DFT results

A (110)-oriented film of MnZnS2 (parent-cubic {100} orientation, thickness of about 7 Å, with replacement of the outermost manganese by barium) was studied in HSE06, where its calculated E_gap equals 0.00 eV. Within r²SCAN+D4, a (100)-oriented film of In2NP (slab thickness of about 8 Å, surface indexed in the ordered cell) is found to have a calculated E_gap of 1.12 eV. Within revTPSS, akimotoite (MgSiO3) is found to have a calculated E_gap of 6.33 eV. When MgSiO3 (enstatite, Pbca) is measured, the band gap is 8.8 eV (300 K, normal-incidence specular reflectance). gamma-GaSe [R3m, #160] was studied in LDA, where its calculated E_gap equals 0.73 eV. When it is measured, the band gap is 2.0 eV. Within HSE06@PBE, a (11-20) slab of rhombohedral HgZnSSe [R3m, #160] (4.1 Å thick layer) is found to have a calculated E_gap of 2.66 eV. Within HSE06@PBE, the (010) surface of CdZn2SSe2 [Cm] (4.1 Å film) is found to have a calculated E_gap of 3.23 eV. Within RPBE+D3, hexagonal CdTe is found to have a calculated E_gap of 0.76 eV. Measurements on CdTe (P63mc) find a band gap of 1.47 eV (film, UV-Vis absorption). Within PBE, a (11-20) slab of rhombohedral ordered Ga0.6Al0.4Sb [R3m, #160] (6.6 Å thick layer) (remark: doubtful: the gap is so narrow that the bands may be crossed or inverted) is found to have a calculated E_gap of 0.10 eV. Measurements on Ga0.6Al0.4Sb (alloy, F-43m) find a band gap of 1.16 eV (300 K, cast ingot, p-type 8.6e17 to 2.8e18 cm-3, optical). Within HSE06@PBE, triclinic GeSiS3O [P1, #1] is found to have a calculated E_gap of 3.92 eV. trigonal Hf4TeSe6S [P3m1, #156] was studied in HSE06@PBE, where its calculated E_gap equals 0.80 eV. Within PBE, the (100) surface of Cs2TiBrICl4 [I4mm] (3.7 Å film) is found to have a calculated E_gap of 1.64 eV. A (001) slab of monoclinic ordered Ge0.8Si0.2 [C2/m, #12] (11.0-Å-thick slab passivated with hydrogen) was studied in PBE, where its calculated E_gap equals 1.18 eV. Experiment gives bulk Ge0.8Si0.2 (diamond, random alloy, Fd-3m) a band gap of 0.85 eV (300 K).